Simulation summary

formula; symmetry; case; functional; volume [A^3/atom]; experimental value
Ti3HfO8; P2/m, no. 10; -2.4% biaxial strain in the (001) plane; PET-MAD-S 1.6 (machine-learned potential); 11; -
Zn2CdO3; P3m1, no. 156; -; GGA-PBE; 14; -
rock-salt silver monochloride; Fm-3m, no. 225; started as rocksalt; SevenNet-l3i5 (machine-learned potential); 22; volume 21.33 Å³/atom (diffraction)
Mg4AuBi2Sb3; Pm; -; GGA-PBE; 31; -
ZnMg2O3; P-3m1, no. 164; -1% uniaxial strain along [0001]; GGA-PBE; 10; -
La2RuAlO6; P4/mmm; -; r²SCAN; 12; -
GaIn2As2Sb; Imm2, no. 44; +0.75% biaxial strain in the (001) plane; GGA-PBE; 30; -
Sn2CuAu; Imm2, no. 44; +3% biaxial strain in the (100) plane; PET-MAD-S 1.6 (machine-learned potential); 21; -